## TiRu<sub>6</sub>Si<sub>5</sub> [Cmmm, #65], -1% uniaxial strain along [010]
r²SCAN results
mean atomic volume: 12.6 Å^3/atom

## InAl<sub>3</sub>P<sub>4</sub> [P-4m2, #115]
MACE-MPA-0 (machine-learned potential) results
mean atomic volume: 22.1 Å^3/atom

## VAs<sub>2</sub> [I4/mmm, #139]
GGA-PBEsol results
mean atomic volume: 14.8 Å^3/atom

## Ru<sub>2</sub>IrO<sub>6</sub> [P-3m1, #164]
SevenNet-l3i5 (machine-learned potential) results
mean atomic volume: 9.6 Å^3/atom

## NbPtCo<sub>2</sub> [Amm2, #38]
r²SCAN results
remark: doubtful
mean atomic volume: 13.5 Å^3/atom

## HfVSi [P-62m]
optPBE-vdW results
mean atomic volume: 16.2 Å^3/atom

## Ag<sub>2</sub>CdGeTe<sub>4</sub> [I-42m, #121], -3% uniaxial strain along [100]
r²SCAN results
mean atomic volume: 32.1 Å^3/atom

## MgCdScN [R3m, #160]
PET-OMAD-S (machine-learned potential) results
mean atomic volume: 16.9 Å^3/atom

## AlScLa₂Se₆ [Fm3̄m]
PET-OMat-S (machine-learned potential) results
mean atomic volume: 25.4 Å^3/atom

## SrCuO<sub>2</sub> [Cmmm, #65]
GGA-PBEsol results
mean atomic volume: 13.0 Å^3/atom

## C<sub>3</sub>H<sub>9</sub>In [P4<sub>2</sub>/n, #86]
HSE06+D3(BJ) results
mean atomic volume: 9.9 Å^3/atom
expt.: volume 10.27 Å³/atom (100 K, diffraction)

## FrK<sub>2</sub>NbO<sub>4</sub> [I-42m, #121]
GGA-PBEsol results
mean atomic volume: 21.5 Å^3/atom

## Hf<sub>2</sub>BiSb<sub>3</sub> [Fmm2, #42]
r²SCAN results
mean atomic volume: 24.4 Å^3/atom

## Sc<sub>3</sub>Ga<sub>2</sub>Al<sub>2</sub>N<sub>7</sub> [R3m, #160], -1.2% uniaxial strain along [11-20]
r2SCAN+D3(BJ)-ATM results
mean atomic volume: 9.8 Å^3/atom

## PdO2F5 [P1], at 1.5 GPa
rev-vdW-DF2 results
mean atomic volume: 12.1 Å^3/atom

## Y4AsSb2Se [P2/m]
PET-OMat-S (machine-learned potential) results
mean atomic volume: 27.1 Å^3/atom

## Y<sub>3</sub>RhAgPdGa<sub>3</sub> [P-6, #174], +1.5% uniaxial strain along [11-20]
r²SCAN results
mean atomic volume: 19.9 Å^3/atom

## AlGa<sub>4</sub>NP<sub>4</sub> [R3m, #160], -4.5% biaxial strain in the (0001) plane
GGA-PBEsol results
mean atomic volume: 16.9 Å^3/atom

## Sr<sub>2</sub>AuGa [R3m, #160]
r²SCAN results
mean atomic volume: 35.6 Å^3/atom

## Sr<sub>2</sub>Rh<sub>2</sub>Pd [Immm, #71]
r²SCAN results
mean atomic volume: 22.7 Å^3/atom

## CoIr<sub>2</sub>Ge<sub>4</sub> [C2/m, #12]
GGA-PBEsol results
mean atomic volume: 14.9 Å^3/atom

## Ru<sub>3</sub>CoNiAl<sub>5</sub> [P4mm, #99], at 8 GPa
MACE-MPA-0 (machine-learned potential) results
mean atomic volume: 12.5 Å^3/atom

## CoNiMn<sub>2</sub> [P-6m2, #187]
r2SCAN+rVV10 results
remark: doubtful: the run may have ended in a false, metastable or unconverged electronic or spin state
mean atomic volume: 10.1 Å^3/atom

## TiNiSi-type TiPtGe, -0.75% biaxial strain in the (001) plane
r²SCAN results
mean atomic volume: 15.5 Å^3/atom